Computed values

Within hybrid DFT (HSE06), a sheet of Pt2SeTe (on the lattice of Pt2STe) (remark: doubtful: this k-mesh is coarse for a metal) is found to have a workfunction of 4.81 eV. Within PET-OMAD-S+D3(BJ) (machine-learned potential), InGa4Sb5 (I-4m2) is found to have a Hill shear modulus of 23.93 GPa, a Young's modulus E in the Hill approximation of 62.18 GPa, an elastic stiffness coefficient c11 of 88.94 GPa, an elastic stiffness coefficient c12 of 23.95 GPa, an elastic stiffness coefficient c13 of 41.60 GPa and an elastic stiffness coefficient c33 of 72.41 GPa. Within optB88-vdW, PbGe4 (I-4m2) (+3.6% biaxial strain in the (001) plane, other dimensions held) is found to have a D(E) averaged from about 0.2 eV below to about 0.2 eV above EF of 0.196 states/eV per atom, a strain energy of 21.13 meV atom⁻¹ and a mean in-plane stress (negative in compression) of 3.165 GPa. Pt2Mo-type VNi2 (Immm) (+1% strain applied along the [100] axis) was studied in PET-OMAD-S (machine-learned potential), where its mean atomic volume equals 11.0 A^3/atom. Experiment gives unstrained VNi2 (Immm) a volume of 11.57 Å³/atom (diffraction). FeAs4 (C2/c) ((100)-plane biaxial strain: +1.5%) was studied in DFT (PBEsol) (remark: doubtful: the gap is so narrow that the bands may be crossed or inverted), where its calculated VBM–CBM gap equals 0.09 eV. Ti (Fm-3m) was studied in DFT (PBE), where its D(E) averaged from about 0.2 eV below to about 0.2 eV above EF equals 1.728 states/eV per atom, its mean carrier speed at the Fermi energy equals 3.375 10⁵ m/s, its Hill shear modulus equals 36.81 GPa, its Young's modulus E in the Hill approximation equals 99.12 GPa, its elastic stiffness coefficient c11 equals 132.7 GPa and its elastic stiffness coefficient c12 equals 94.80 GPa. Experiment gives Ti (alpha, hcp, P63/mmc) a shear modulus of 44 GPa (commercially pure). Experiment gives Ti (α, hcp, P63/mmc) a Young's modulus of 116 GPa (annealed). Within DFT (PBE), CoCu (P-6m2) is found to have a mean atomic volume of 11.5 A^3/atom. Within DFT (PBEsol), rhombohedral KNbO3 (R3m) is found to have a mass density of 4.663 g cm⁻³, a mean NN distance of 2.072 angstrom, a cell parameter a of 5.655 angstrom, a cell parameter along the c axis of 6.944 angstrom and an average K-site bond length (6 nearest neighbors) of 2.791 angstrom. In the lab, KNbO3 (orthorhombic, Amm2) shows a density of 4.617 g/cm³. Within MACE-MPA-0 (machine-learned potential), Hg3S2Te (I4/mmm) (remark: without LO-TO splitting) is found to have a highest phonon wavenumber at q = 0 (without LO–TO splitting) of 204 1/cm. Within PBE+D3(BJ), 1T-HfS2 is found to have a mean atomic volume of 21.5 A^3/atom. Within HSE06@PBE, Mg2SnSiN4 (C2) is found to have a calculated direct band gap of 3.547 eV. AgCuBr2 (R3m) (+2.25% strain applied along the [0001] axis) was studied in revPBE, where its electron effective mass equals 0.21 m₀. alpha-ZrSi (Pnma) was studied in PET-OMAD-S (machine-learned potential), where its mean atomic volume equals 17.3 A^3/atom. As measured, it has a volume of 17.41 Å³/atom (diffraction). Within MACE-MPA-0+D3(BJ) (machine-learned potential), SnSiO4 (Cmmm) (at 8 GPa) is found to have a softest optical mode frequency at q = 0 (negative if unstable) of 109.2 1/cm. Within SevenNet-l3i5 (machine-learned potential), TiSnS4 (Pc) is found to have a formation energy of -0.63 eV/atom. Within DFT (PBEsol), PtNi3SiGe3 (Pm) ((001)-plane biaxial strain: -2.4%, cell clamped out of plane) is found to have a D(E) averaged from about 0.2 eV below to about 0.2 eV above EF of 0.309 states/eV per atom, a strain energy of 20.49 meV atom⁻¹ and a mean in-plane stress (negative in compression) of -10.51 GPa. Within DFT-LDA, YSc2AlN4 (Cm) ((100)-plane biaxial strain: +0.75%) is found to have a calculated VBM–CBM gap of 0.28 eV. Within PET-OMat-S (machine-learned potential), PtPd2NiSi2 (P-4m2) ((100)-plane biaxial strain: -0.75%) is found to have a strain energy of 1.140 meV atom⁻¹ and a mean in-plane stress (negative in compression) of -1.629 GPa. TaV3N4 (R-3m) was studied in WC, where its D(E) averaged from about 0.2 eV below to about 0.2 eV above EF equals 0.765 states/eV per atom. Within DFT (PBE), zinc-blende GaN (F-43m) (under an applied pressure of 4.5 GPa) is found to have a mean atomic volume of 11.5 A^3/atom. As measured, GaN (P63mc) at ambient pressure has a volume of 11.52 Å³/atom (diffraction). BiNbTe4 (P2_1/m) (under an applied pressure of 2 GPa) was studied in r²SCAN+D3(BJ), where its first-shell Te bond distance (max.) equals 3.683 angstrom and its change in cell volume equals -5.131 %. cubic perovskite CsPbF3 was studied in DFT (PBEsol), where its νH equals 0.327, its speed of sound (longitudinal, polycrystalline) equals 3.385 km s⁻¹, its polycrystalline transverse sound velocity equals 1.715 km s⁻¹ and its θD from the mean sound velocity equals 203.6 K. Within DFT (PBE), CoF3 (R-3c) ([11-20], [0001] shear strain component = +1.8%) is found to have a D(E) averaged from about 0.2 eV below to about 0.2 eV above EF of 0.859 states/eV per atom, a spin polarization near the Fermi level of -58.17 %, a highest spin moment of any atom of 1.848 Bohr magnetons, a strain energy of 0.693 meV atom⁻¹ and a τ_shear of 1.012 GPa. In the lab, unstrained CoF3 (R-3c) shows an ordered moment of 4.4 μB (for Co, 4.2 K). Within PET-OMAD-S (machine-learned potential), Sn2Si5Ge7 (Imm2) (Imm2 ordering, 29% unlike pairs) is found to have a mean atomic volume of 23.1 A^3/atom.